Simulation summary

Q: What does r2SCAN-L give for In₂Al₃AsP₄ (No. 160)?
A: The V/N is 22.9 Å3/atom.

Q: What does DFT-HSE06 give for beta-Bi₂O₃ (+0.5% uniaxial strain along [110])?
A: The calculated Eg^dir is 2.828 eV, the strain energy Es is 0.017 meV per atom and the uniaxial stress (+ tensile, − compressive) is 0.358 GPa.
As measured, unstrained Bi2O3 (β, tetragonal, P-421c) has a band gap of 2.58 eV.

Q: What does DFT-r2SCAN give for Ti4NiGaN2 (P-6m2) (-1.5% uniaxial strain along [1-100])?
A: The density of states within about 0.2 eV of the Fermi energy is 0.656 states/eV per atom, the strain energy Es is 2.016 meV per atom and the uniaxial stress (+ tensile, − compressive) is -3.696 GPa.

Q: What does DFT-PBEsol give for the Fe-Al-Sn compound FeAlSn (No. 107) (+0.75% biaxial strain in the (001) plane)?
A: The local orbital moment on the most magnetic species is 0.043 μB, the strain energy Es is 0.767 meV per atom and the avg. in-plane stress (+ = tension) is 1.147 GPa.

Q: What does DFT-r2SCAN give for Cu3AgAl3 (P1) (P1 order with 42% unlike pairs)?
A: The formation energy per atom is -0.08 eV per atom.

Task: estimate the DFT-r2SCAN result for FeCu2Au (R-3m) (on the lattice of FePd2Au).
Answer: density of states within about 0.2 eV of the Fermi energy 0.620 states/eV per atom, average band velocity magnitude at EF 4.577 10⁵ m/s, spin polarisation in the vicinity of the Fermi level -53.45 % and highest spin magnetic moment among all atomic sites 3.180 μB

Task: estimate the DFT-r2SCAN result for molybdenum tungsten ruthenium germanide (MoWRu₆Ge₈) (No. 146).
Answer: formation energy per atom -0.16 eV per atom

Task: estimate the PET-MAD-S 1.6 (machine-learned potential) result for Ta₂SiC (No. 194).
Answer: elastic stiffness c44 158.1 GPa, Hill-averaged Poisson ratio 0.298, polycrystalline longitudinal elastic wave velocity vl 5.172 km/s, polycrystalline shear wave velocity 2.772 km/s and Debye characteristic temperature from elastic data 384.9 K

Q: What does DD-r2SCANH+SOC give for SiHBr₃ (No. 173) (at 2 GPa)?
A: The calculated VBM–CBM gap is 7.23 eV.

Task: estimate the DSH result for alpha-PbO2-type SnO₂ (-3% biaxial strain in the (100) plane).
Answer: calculated Eg^dir 4.247 eV and 50th-percentile optical transition energy 12.35 eV
As measured, SnO2 (Pbcn) has a band gap of 3.74 eV (film, optical transmission).

Task: estimate the DFT (LDA) result for the Ba-Pd-Sn-Bi compound Ba₂Pd₄Sn₃Bi (No. 115).
Answer: density of states within about 0.2 eV of the Fermi energy 0.563 states/eV per atom

Q: What does DFT-PBEsol give for manganese nitride (Mn₃N) (No. 182) (-1.6% biaxial strain in the (10-10) plane)?
A: The density of states within about 0.2 eV of the Fermi energy is 1.260 states/eV per atom, the spin polarisation in the vicinity of the Fermi level is 16.89 %, the highest spin magnetic moment among all atomic sites is 1.114 μB, the strain energy Es is 6.772 meV per atom and the avg. in-plane stress (+ = tension) is -7.246 GPa.

Task: estimate the DFT (LDA) result for In3Se (Imm2) (remark: doubtful: it relaxed to a cell whose proportions differ from the given one's by over 8%).
Answer: V/N 25.3 Å3/atom

Task: estimate the DFT-PBEsol result for the Ba-Mg-Cu compound Ba₆MgCu (No. 139) (remark: without LO-TO splitting).
Answer: top zone-centre optical mode 177 cm-1

Q: What does DFT-PBEsol give for iron nickel zinc carbide (Fe₂NiZnC) (No. 123)?
A: The density of states within about 0.2 eV of the Fermi energy is 0.809 states/eV per atom, the spin polarisation in the vicinity of the Fermi level is -31.85 %, the GH is 96.04 GPa, the VRH-averaged elastic modulus E is 251.1 GPa, the elastic stiffness c12 is 149.3 GPa and the elastic stiffness c13 is 104.5 GPa.

Task: estimate the DFT-PBEsol result for a 2D slab of Hf₄Se₃Te₅ (-0.75% biaxial strain in its plane) (remark: doubtful).
Answer: work function 4.77 eV

Task: estimate the DFT-PBEsol result for the Hf-Zr-Zn-Ga compound HfZrZn₂Ga₄ (No. 139) (-0.5% biaxial strain in the (110) plane).
Answer: density of states within about 0.2 eV of the Fermi energy 0.259 states/eV per atom, strain energy Es 0.697 meV per atom and avg. in-plane stress (+ = tension) -1.267 GPa

Q: What does DFT-PBEsol give for Mg2Pt9Ni (P4/mmm)?
A: The density of states within about 0.4 eV of the Fermi energy is 0.965 states/eV per atom, the GH is 93.39 GPa, the VRH-averaged elastic modulus E is 247.0 GPa, the elastic stiffness c11 is 313.9 GPa, the elastic stiffness c12 is 191.8 GPa and the elastic stiffness c13 is 188.3 GPa.

Q: What does DFT-PBEsol give for Sc3CoRh2Pt6 (C2/m) (-1.2% biaxial strain in the (001) plane)?
A: The magnetic moment is 0.14 μ_B/atom.

Task: estimate the DFT-r2SCAN result for CaMgPH (No. 166) (+2% biaxial strain in the (0001) plane, other dimensions held).
Answer: hole effective mass mh* harmonically averaged over directions 0.448 m0, strain energy Es 6.448 meV per atom and avg. in-plane stress (+ = tension) 2.795 GPa

Task: estimate the rVV10 result for C9H3Cl2NO2S (C2/c).
Answer: V/N 12.7 Å3/atom
Experiment gives it a volume of 13.11 Å³/atom (120 K, diffraction).

Task: estimate the DFT-r2SCAN result for calcium rhodium cobalt phosphide (CaRhCoP₂) (No. 119) (at 8 GPa).
Answer: V/N 14.2 Å3/atom

Task: estimate the PET-OMAD-S (machine-learned potential) result for alpha-Y₂Si₂O₇ (No. 2) (+1% uniaxial strain along [001], other dimensions held).
Answer: strain energy Es 0.696 meV per atom and uniaxial stress (+ tensile, − compressive) 1.837 GPa

Q: What does GAM give for Bi₂CN₂O₂ (No. 194) (remark: without LO-TO splitting)?
A: The top zone-centre optical mode is 2213 cm-1.